DFT results

formula & space group & case & functional & formation energy [eV per atom] & experimental value \\
\hline
tetragonal PdLi$_2$H$_4$ & I4/mmm, tetragonal & - & r²SCAN & -0.34 & - \\
orthorhombic LaSrC$_4$ & Imma, orthorhombic & - & r²SCAN & -0.21 & - \\
beta-CuPd & - & - & r²SCAN & -0.12 & formation enthalpy -0.131 eV/atom \\
CaSbS2F & Pca21 & no spin & r²SCAN+rVV10 & -1.95 & - \\
Cs2AgTaTe4 & Fddd & - & r²SCAN+rVV10 & -0.80 & - \\
Na5Sr6Mg7 & P-3m1 & - & r²SCAN & -0.03 & - \\
hexagonal Ti$_2$ScB$_2$N$_2$ & P6$_3$/mmc, hexagonal & - & r²SCAN & -1.61 & - \\
orthorhombic AlTlSiO$_4$ & Pnma, orthorhombic & - & r²SCAN & -2.71 & - \\
orthorhombic lithium disilicate & Aem2, orthorhombic & - & r²SCAN & -2.83 & Li2Si2O5 (phase not stated): formation enthalpy -586.8 kcal/mol (single crystal, 298 K) \\
orthorhombic Bi$_3$Na & Pmmm, orthorhombic & - & r²SCAN & -0.14 & - \\
tetragonal PbPt$_2$Zr$_6$ & I4/mcm, tetragonal & - & PBEsol & -0.53 & - \\
monoclinic FeCu$_3$Lu$_2$O$_6$ & C2/m, monoclinic & - & r²SCAN+U & -2.17 & - \\